First-principles data

Within SCAN, Al₂GaAs₃ (aluminum gallium arsenide) [#119] (+1% biaxial strain parallel to (110)) is found to have a cell volume per atom of 23.0 Å^3/atom. 3R-WS2 [R3m] (+1.6% uniaxial strain along [11-20]) was studied in MACE-MPA-0+D3(BJ) (machine-learned potential), where its cell volume per atom equals 17.9 Å^3/atom. Experimentally, unstrained WS2 (R3m) has a volume of 17.74 Å³/atom (diffraction). Within MACE-MPA-0+D3(BJ) (machine-learned potential), MoWS4 [C2/m] (-1% biaxial strain in the (100) plane) is found to have a cell volume per atom of 17.7 Å^3/atom. PbTiO4 [Cmmm] (+2.4% biaxial strain in the (001) plane) was studied in PET-MAD-S 1.6 (machine-learned potential), where its cell volume per atom equals 12.5 Å^3/atom. Within DFT-PBEsol, LuNbO4 [P2/c] is found to have a cell volume per atom of 11.7 Å^3/atom. Within CHGNet 0.3.0 (machine-learned potential), Sr₂CaHf₃O₉ (strontium calcium hafnium oxide) [#123] (at 4.5 GPa) is found to have a cell volume per atom of 13.7 Å^3/atom. Within DFT-PBEsol, K3RbO2 [Pn-3m] (at 4 GPa) is found to have a cell volume per atom of 19.9 Å^3/atom. TiVO₄ (titanium vanadium oxide) [#15] was studied in SevenNet-0 (machine-learned potential), where its cell volume per atom equals 10.6 Å^3/atom. Within PET-MAD-S 1.6 (machine-learned potential), SnSi₃Ge₄ [#121] is found to have a cell volume per atom of 23.0 Å^3/atom. Within PET-OMat-S (machine-learned potential), Ga₂Al₂SbPAs₂ [#39] is found to have a cell volume per atom of 24.4 Å^3/atom. Within DFT-PBE, Ag5Pb2O6 [P-31m] (-0.5% biaxial strain in the (11-20) plane) is found to have a cell volume per atom of 15.8 Å^3/atom. Experiment gives unstrained Ag5Pb2O6 (P-31m) a volume of 15.03 Å³/atom (diffraction). CsNS [#38] was studied in DFT-PBEsol, where its cell volume per atom equals 24.4 Å^3/atom. Within MACE-MPA-0 (machine-learned potential), zinc-blende aluminum phosphide [#216] is found to have a cell volume per atom of 20.7 Å^3/atom. Within PET-OMAD-S (machine-learned potential), In₄GaPAs₄ [#119] is found to have a cell volume per atom of 26.5 Å^3/atom. Ga₂SeS [#187] was studied in PET-OMAD-S+D3(BJ) (machine-learned potential), where its cell volume per atom equals 21.6 Å^3/atom. Within DFT-PBE, intermetallic HoCoIn [#62] is found to have a cell volume per atom of 19.9 Å^3/atom. Within DFT-r2SCAN, Ba2ZnMoO6 [Fm-3m] is found to have a cell volume per atom of 13.3 Å^3/atom. InGaAl₄N₆ (indium gallium aluminum nitride) [#156] was studied in DFT-PBE, where its cell volume per atom equals 11.7 Å^3/atom. Mg₂AsI [#160] (+1.5% biaxial strain parallel to (0001)) was studied in DFT-PBEsol, where its cell volume per atom equals 31.8 Å^3/atom. zinc-blende InSb [F-43m] was studied in DFT-PBE, where its cell volume per atom equals 36.6 Å^3/atom. As measured, it has a volume of 33.85 Å³/atom (diffraction). W₃MoSe₈ (tungsten molybdenum selenide) [#25] (uniaxial strain ε = +2.4% along [010]) was studied in PBE+D3(BJ), where its cell volume per atom equals 20.3 Å^3/atom. molybdenum trifluoride (MoF₃) [#167] was studied in DFT-PBE, where its cell volume per atom equals 13.9 Å^3/atom. As measured, it has a volume of 14.10 Å³/atom (diffraction). GaAlNP [#156] was studied in DFT (LDA), where its cell volume per atom equals 14.8 Å^3/atom. TiNiGe [Pnma] (at 9 GPa) was studied in PET-OMat-S+D3(BJ) (machine-learned potential), where its cell volume per atom equals 12.8 Å^3/atom. Within CHGNet 0.3.0 (machine-learned potential), zinc-blende GaN [F-43m] (-2.4% biaxial strain in the (001) plane) is found to have a cell volume per atom of 11.5 Å^3/atom. Experiment gives unstrained GaN (P63mc) a volume of 11.52 Å³/atom (diffraction). Within DFT-PBEsol, RuCo2NiSi8 [Pmmm] is found to have a cell volume per atom of 13.2 Å^3/atom. Within PET-OMAD-S (machine-learned potential), CuAu-ordered GaAlN₂ [#115] is found to have a cell volume per atom of 10.9 Å^3/atom. Within DFT-PBE, Ta₄NbWCN₅ [#6] (uniaxial strain ε = +2.25% along [010]) is found to have a cell volume per atom of 11.7 Å^3/atom. Within MEAM (force field), intermetallic MnCoNi₆ [#25] (uniaxial strain ε = +1% along [010]) is found to have a cell volume per atom of 11.2 Å^3/atom. Within PET-OMAD-S (machine-learned potential), SnGeO₄ [#150] is found to have a cell volume per atom of 20.4 Å^3/atom. Within PET-MAD-S 1.6 (machine-learned potential), In₃Ga₅N₄As₄ [#156] (uniaxial strain ε = +1.5% along [1-100]) is found to have a cell volume per atom of 18.4 Å^3/atom. Within Stillinger-Weber (force field), zinc sulfide (ZnS) [#186] (+3% biaxial strain parallel to (0001)) is found to have a cell volume per atom of 20.3 Å^3/atom. Experimentally, unstrained ZnS (16-layer polytype, P63mc) has a volume of 19.78 Å³/atom (diffraction).